{"formula": "Ta2Mo4CrWN4", "sg": "I4mm", "xc": "HSE06", "volume [Å³ per atom]": 11.9}
{"formula": "AlBN2", "sg": "P-4m2", "case": "at 6 GPa", "xc": "r²SCAN", "volume [Å³ per atom]": 7.9}
{"formula": "VCuAl", "sg": "P4/nmm", "xc": "r2SCAN+SOC", "volume [Å³ per atom]": 13.2}
{"formula": "ZnSnSeO6", "sg": "P312", "xc": "PBEsol", "volume [Å³ per atom]": 11.0}
{"formula": "Ba4Ta2O9", "sg": "P63/m", "xc": "r2SCAN+D3(BJ)-ATM", "volume [Å³ per atom]": 17.6, "experiment": "volume = 17.83 Å³/atom (diffraction)"}
{"formula": "Cs3Au3P2", "sg": "R-3m", "xc": "PBEsol", "volume [Å³ per atom]": 30.9}
{"formula": "α-ZnP2", "sg": "P43212", "case": "+1% biaxial strain in the (001) plane", "xc": "PBEsol", "volume [Å³ per atom]": 19.6, "experiment": "unstrained ZnP2 (P41212): volume = 19.99 Å³/atom (diffraction)"}
{"formula": "AgLaO2", "sg": "R-3m", "xc": "PET-MAD-S 1.6 (machine-learned potential)", "volume [Å³ per atom]": 19.3}
{"formula": "CsPb2F5", "sg": "I4/mmm", "xc": "PET-MAD-S 1.6 (machine-learned potential)", "volume [Å³ per atom]": 19.7}
{"formula": "PbHg4Se2Te3", "sg": "R3m", "xc": "PBE0", "volume [Å³ per atom]": 34.9}
{"formula": "Ti2CuPd5", "sg": "I4/mmm", "case": "-2.4% biaxial strain in the (001) plane", "xc": "CHGNet 0.3.0 (machine-learned potential)", "volume [Å³ per atom]": 14.6}
{"formula": "L10 AuCu", "sg": "P4/mmm", "case": "-1% uniaxial strain along [110]", "xc": "r²SCAN", "volume [Å³ per atom]": 14.5, "experiment": "unstrained AuCu (P4/mmm): volume = 14.39 Å³/atom (diffraction)"}
{"formula": "Hf3TaPd2Sb6", "sg": "Fmm2", "xc": "HISS", "volume [Å³ per atom]": 21.4}
{"formula": "V3Re", "sg": "Fm-3m", "xc": "LAK", "volume [Å³ per atom]": 14.0}
{"formula": "Ga2PSb", "sg": "R3m", "case": "-2.4% biaxial strain in the (0001) plane", "xc": "HSE06", "volume [Å³ per atom]": 23.6}
{"formula": "CaBi2SnO6", "sg": "R3", "case": "+1% uniaxial strain along [11-20]", "xc": "PBEsol", "volume [Å³ per atom]": 14.7}
{"formula": "RuCoNiAl3", "sg": "P4mm", "case": "-2% biaxial strain in the (001) plane", "xc": "PBEsol", "volume [Å³ per atom]": 11.8}
{"formula": "Ti3Ge2Si4", "sg": "C222", "xc": "PBEsol", "volume [Å³ per atom]": 14.4}
{"formula": "TiO2", "sg": "Pna21", "xc": "r²SCAN", "volume [Å³ per atom]": 24.2, "experiment": "TiO2 (P42/mnm): volume = 10.41 Å³/atom (diffraction)"}
{"formula": "Hg4Zn2S3Se3", "sg": "P3m1", "xc": "PET-OMAD-S (machine-learned potential)", "volume [Å³ per atom]": 24.8}
{"formula": "AuAg5", "sg": "P4/mmm", "xc": "PBEsol", "volume [Å³ per atom]": 16.7}
{"formula": "Zr2SiAsTe2", "sg": "P-4m2", "case": "+0.75% biaxial strain in the (001) plane", "xc": "HSE06+D3(BJ)", "volume [Å³ per atom]": 21.0}
{"formula": "ScPt2Zn3", "sg": "Cmmm", "xc": "MACE-MPA-0 (machine-learned potential)", "volume [Å³ per atom]": 16.4}
{"formula": "NbCu2Al3", "sg": "P4/mmm", "xc": "PET-OMAD-S (machine-learned potential)", "volume [Å³ per atom]": 14.1}
{"formula": "Ba3Sr2CaSi2Cl4", "sg": "C2", "xc": "PBEsol", "remark": "doubtful: it relaxed to a cell whose proportions differ from the given one's by over 8%", "volume [Å³ per atom]": 31.5}
{"formula": "Y2AlSi3", "sg": "Imm2", "xc": "BEEF-vdW", "volume [Å³ per atom]": 19.7}
{"formula": "InHBrI", "sg": "R3m", "xc": "HSE06+D3(BJ)", "remark": "doubtful: it relaxed to a cell whose proportions differ from the given one's by over 8%", "volume [Å³ per atom]": 22.0}
{"formula": "Al4BAs3Sb2", "sg": "Cm", "xc": "PBEsol", "volume [Å³ per atom]": 23.0}
{"formula": "monoclinic AlNbO4", "sg": "C2/m", "case": "-2% biaxial strain in the (001) plane", "xc": "PET-MAD-S 1.6+D3(BJ) (machine-learned potential)", "volume [Å³ per atom]": 11.4}
{"formula": "Ni3IrCo4", "sg": "C222", "xc": "HISS", "remark": "doubtful: the cell isn't fully relaxed", "volume [Å³ per atom]": 12.5}
{"formula": "V6Mo3TiCr2", "sg": "Immm", "xc": "r2SCAN+rVV10", "volume [Å³ per atom]": 13.6}
{"formula": "LaRhH6", "sg": "R-3m", "xc": "SevenNet-0 (machine-learned potential)", "volume [Å³ per atom]": 9.9}